Simulation summary

| compound | space group | system | lab value | method | remark | result |
|---|---|---|---|---|---|---|
| Zr2CoNi | P21/m | +1% biaxial strain in the (001) plane | - | r2SCAN | - | lowest optical phonon at the zone centre (negative if imaginary) 91.70 cm⁻¹ |
| MgCaBaTe₃ | Cmcm, orthorhombic | +3% (100) biaxial strain | - | r2SCAN | - | lattice constant a 4.553 Å; lattice constant b 15.79 Å; lattice constant c 12.20 Å; density 4.427 g/cm³; mean distance to the nearest neighbour 2.991 Å; shortest distance from Ba to its first shell of neighbours 3.601 Å |
| SnCdCu₂Se₃Te | Cm, monoclinic | - | - | PBEsol | - | shear modulus (Hill average) 20.69 GPa; Young's modulus (Hill average) 55.60 GPa; Poisson's ratio (Hill average) 0.343; longitudinal speed of sound in a polycrystal 3.825 km/s; transverse speed of sound in a polycrystal 1.868 km/s; elastic Debye temperature 212.8 K |
| lanthanum zinc titanate | R-3, rhombohedral | - | La2ZnTiO6 (P21/c): band gap 3.9 eV (powder, diffuse reflectance) | r2SCAN | - | calculated smallest direct gap 3.465 eV |
| Al₃AgPtRu | Amm2, orthorhombic | - | - | PBEsol | - | density of states within about 0.2 eV of the Fermi level 0.488 states/eV per atom; shear modulus (Hill average) 55.68 GPa; Young's modulus (Hill average) 149.2 GPa; Drude plasma energy (mean over directions) 4.365 eV; resistivity times mean free path, ρλ (mean over directions) 12.54 10⁻¹⁶ Ω m²; Poisson's ratio (Hill average) 0.340 |
| Zn₂BeS₂Se | I-4m2, tetragonal | - | - | r2SCAN | - | volume 19 Å³ per atom |
| Ga₂HgSeTe₃ | P1, triclinic | - | - | PBEsol | without LO-TO splitting | highest zone-center phonon 230 cm⁻¹ |
| CsCl-type RuSi | Pm-3m | -3.6% uniaxial strain along [111] | - | PET-OMAD-S (machine-learned potential) | - | energy relative to the unstrained cell 14.87 meV/atom; uniaxial stress, positive in tension -11.63 GPa |
| PtCoBaP₂ | I-4m2, tetragonal | - | - | HSE06 | - | magnetic moment 0.4 μB per atom |
| Ir₇Fe | Fm-3m, cubic | at 5 gigapascals | - | r2SCAN | not the ground state | lattice constant a 7.628 Å; density 20.97 g/cm³; mean distance to the nearest neighbour 2.697 Å; shortest distance from Ir to its first shell of neighbours 2.697 Å; longest distance from Ir to its first shell of neighbours 2.697 Å; change in volume -1.394 % |
| BaGa₂SiIn | Fmm2, orthorhombic | - | - | PET-OMat-S (machine-learned potential) | - | energy of mixing from BaGa3In and BaSi3In in the I4mm structure 1.751 meV/atom |
| Y4GaSi3 | Cm | - | - | MACE-MPA-0 (machine-learned potential) | - | formation energy -0.8 eV per atom |
| BiYLi₂Te₄ | P2/m, monoclinic | - | - | r2SCAN | - | volume 30 Å³ per atom |
| Zn₅CaS₄Te₂ | P3m1, trigonal | - | - | PET-MAD-S 1.6 (machine-learned potential) | - | volume 24 Å³ per atom |
| PtMoTe₄ | P-3m1, trigonal | - | - | PBEsol+DMFT | - | largest lasting moment of a d shell in the paramagnet 1.893 μB; largest instantaneous moment of a d shell 2.509 μB |
| SnSiGe₂ | Fmm2, orthorhombic | +1.5% (010) biaxial strain | - | PET-OMat-S (machine-learned potential) | - | volume 28 Å³ per atom |
| AsSbSeTe₂ | C2/m, monoclinic | - | - | HSE12s | - | calculated smallest direct gap 0.555 eV |
| TaZrAs₂ | P-6m2, hexagonal | - | - | LDA | - | density of states within about 0.2 eV of the Fermi level 0.529 states/eV per atom |
| ZnPdPt | I4mm, tetragonal | - | - | PBEsol | - | elastic Debye temperature 296.7 K |
| Au₂ScHgSi₂ | P-6m2, hexagonal | +1.5% (0001) biaxial strain | - | HSE06 | - | density of states within about 0.2 eV of the Fermi level 0.264 states/eV per atom; mean in-plane stress, positive in tension 2.751 GPa |
| BiLaNa₂Te₄ | P2/m, monoclinic | - | - | r2SCAN | - | lowest optical phonon at the zone centre (negative if imaginary) 34.40 cm⁻¹; mean electronic relative permittivity 8.533; long-wavelength refractive index (mean over directions) 2.921 |
| GaB3N4 | P-43m | - | - | WC | doubtful: it includes the strain energy of another functional's geometry | energy of mixing from BN and GaN in the F-43m structure 331.9 meV/atom |
| Cu2CdSiS2Te2 | C2 | - | - | AM05+U | - | volume 23 Å³ per atom |
| Ga₂Hg₂Sr | I4/mmm, tetragonal | - | - | HSE12s | - | calculated band gap 0.0 eV |
| LaYO3 | P-3m1 | at 7.5 GPa | - | GW (G0W0 from r2SCAN) | - | calculated band gap 5.4 eV |
| Mo₂GeSi₃ | P4/nmm, tetragonal | - | - | PBEsol | - | elastic constant C33 483.6 GPa; elastic constant C44 193.8 GPa; Poisson's ratio (Hill average) 0.164; longitudinal speed of sound in a polycrystal 7.989 km/s; transverse speed of sound in a polycrystal 5.064 km/s; elastic Debye temperature 693.9 K |
| Sr₆Te₄SSe | C2/m, monoclinic | - | - | HSE06 | doubtful | electron effective mass 0.37 electron masses |
| VNbSc₂O₇ | Cm, monoclinic | - | - | LAK | - | calculated band gap 1.3 eV |
| In2SnBi2 | C2/m | +1% biaxial strain in the (100) plane, other dimensions held | - | PBEsol | - | energy relative to the unstrained cell 1.874 meV/atom; mean in-plane stress, positive in tension 0.997 GPa |
| CsGeAs | P3m1, trigonal | - | - | r2SCAN+D3(BJ) | - | formation energy -0.3 eV per atom |
| titanium nitride | - | +2.4% biaxial (111) strain at constant perpendicular cell length | - | HSE06 | - | density of states within about 0.2 eV of the Fermi level 0.342 states/eV per atom; mean Fermi velocity 8.740 10⁵ m/s; energy relative to the unstrained cell 24.03 meV/atom; mean in-plane stress, positive in tension 16.25 GPa |
| Cu₂YMg | P4/mmm, tetragonal | - | - | PBEsol | - | lowest optical phonon at the zone centre (negative if imaginary) 107.9 cm⁻¹; resistivity from phonons at 300 K (in the basal plane) 18.00 μΩ cm; resistivity from phonons at 300 K (along c) 15.79 μΩ cm; electron-phonon coupling constant λ 0.446; electrons' mean free path at 300 K 6.653 nm |